Computed values

Task: estimate the PBE result for ordered Ge0.25Si0.75O2 (Immm) (-0.75% biaxial strain in the (001) plane).
Answer: mean atomic volume 8 Å^3/atom

Task: estimate the PBE result for YRe2SiC (Cmcm) (at 8 GPa).
Answer: mean atomic volume 15 Å^3/atom

Q: What does vdW-DF-C09 give for β-Si3N4 (P63/m) (started as P63)?
A: The mean atomic volume is 11 Å^3/atom.
In the lab, it shows a volume of 10.39 Å³/atom (200 K, diffraction).

Task: estimate the PET-MAD-S 1.6 (machine-learned potential) result for Cs2HfWCl6 (P-3m1).
Answer: mean atomic volume 27 Å^3/atom

Q: What does MACE-MPA-0+D3(BJ) (machine-learned potential) give for NaLiY2S4 (P-1) (P-1 order)?
A: The transverse elastic wave velocity in the polycrystal is 3.204 km s⁻¹ and the Debye temperature ΘD from the average sound velocity is 385.4 K.

Task: estimate the PBE+D3(BJ) result for Au2Ga2Se3Te (P3m1).
Answer: DOS within ~0.2 eV of EF 0.358 states/eV per atom

Q: What does r2SCAN give for BaAlSi (P-6m2) (-1% biaxial strain in the (0001) plane)?
A: The theoretical bandgap energy is 0.0 eV.

Task: estimate the HSE06@PBE result for Ag2SnCSiO7 (P21/m).
Answer: theoretical minimum direct band gap 3.519 eV

Q: What does CHGNet 0.3.0 (machine-learned potential) give for SiCO4 (P2)?
A: The mean atomic volume is 10 Å^3/atom.

Q: What does PBEsol give for TaNb2V3N6 (Pm) (-1% uniaxial strain along [010])?
A: The a is 5.636 Å, the unit-cell parameter b is 2.816 Å, the cell length c is 7.383 Å, the D_calc is 8.765 g/cc, the average nearest-neighbour interatomic distance is 2.096 Å and the min. Nb–1NN distance is 2.104 Å.

Task: estimate the LDA result for MnFePtNi (P4mm) (-2.4% biaxial strain in the (110) plane).
Answer: magnetic moment 1.8 μ_B/atom

Task: estimate the PBE+U result for Gd2NiP2 (P6_3/mmc).
Answer: magnetic moment 2.8 μ_B/atom

Q: What does BLYP give for an ultrathin sheet of NbWTe4 (-1.5% biaxial strain in its plane)?
A: The DOS within ~0.2 eV of EF is 0.653 states/eV per atom.

Task: estimate the r2SCAN result for Fe7Si4 (P-6m2).
Answer: theoretical bandgap energy 0.0 eV

Q: What does PBE+D3(BJ) give for Ti2ZrS3Se3 (P3m1) (on the lattice of Hf2ZrS3Se3) (remark: doubtful)?
A: The DOS within ~0.2 eV of EF is 0.155 states/eV per atom.

Task: estimate the PBE result for Ni2MnSn (Fm-3m) (on the lattice of Ni2MnGa).
Answer: DOS within ~0.2 eV of EF 0.653 states/eV per atom, average vF 4.309 10⁵ m/s, spin polarization near EF -30.56 % and largest local spin magnetic moment μ_spin 3.304 μB

Q: What does PBEsol+SOC give for hexagonal close-packed La?
A: The DOS within ~0.2 eV of EF is 1.793 states/eV per atom and the average vF is 3.336 10⁵ m/s.

Q: What does PW91 give for WMoSe2Te2 (P-6m2)?
A: The hole effective mass mh* harmonically averaged over directions is 0.640 m_e.

Task: estimate the GFN1-xTB (tight binding) result for SnSiGe (Cm).
Answer: mean atomic volume 26 Å^3/atom

Task: estimate the PET-OMAD-S (machine-learned potential) result for NaW7 (P-4m2) (-1.5% biaxial strain in the (110) plane).
Answer: mean atomic volume 16 Å^3/atom

Q: What does PBEsol give for Al2AsSb (Pmn21)?
A: The K0 is 62 GPa.

Task: estimate the Stillinger-Weber (force field) result for Zn2SSe (P3m1).
Answer: mean atomic volume 21 Å^3/atom

Q: What does MACE-MPA-0 (machine-learned potential) give for ordered Si0.5Ge0.5O2 (Cmmm) (remark: without LO-TO splitting)?
A: The ω_max(Γ) is 859 cm⁻¹.

Task: estimate the PBEsol result for TaNbO5 (P2/m).
Answer: a 3.829 Å, unit-cell parameter b 3.848 Å, cell length c 13.00 Å, D_calc 6.134 g/cc, average nearest-neighbour interatomic distance 1.924 Å and β (conventional cell) 90.67 degrees

Q: What does r2SCAN give for Co3PdSiGe (Pm) (remark: doubtful: it includes the strain energy of another functional's geometry)?
A: The ΔEf is -0.2 eV atom⁻¹.

Q: What does SevenNet-l3i5 (machine-learned potential) give for LiCu3Al4O8 (C2) (-1% biaxial strain in the (010) plane)?
A: The strain energy is 1.444 meV per atom and the direction-averaged in-plane stress σip (positive for tension) is -1.986 GPa.

Q: What does SevenNet-0 (machine-learned potential) give for wurtzite InAs (+1% biaxial strain in the (0001) plane)?
A: The mean atomic volume is 30 Å^3/atom.
In the lab, unstrained InAs (F-43m) shows a volume of 27.79 Å³/atom (diffraction).

Task: estimate the r2SCAN+D3(BJ) result for ordered GaSe0.75S0.25 (Cm).
Answer: mean atomic volume 24 Å^3/atom

Task: estimate the PBEsol result for TaSnPt2Te8 (P2/m).
Answer: DOS within ~0.4 eV of EF 0.561 states/eV per atom

Q: What does SevenNet-0 (machine-learned potential) give for GeSnO3 (Amm2)?
A: The mean atomic volume is 14 Å^3/atom.

Q: What does SCAN give for Pt2Ge (Pnma)?
A: The DOS within ~0.4 eV of EF is 0.239 states/eV per atom.

Q: What does PET-OMat-S (machine-learned potential) give for InLiO (C2/m) (at 4 GPa)?
A: The mean atomic volume is 16 Å^3/atom.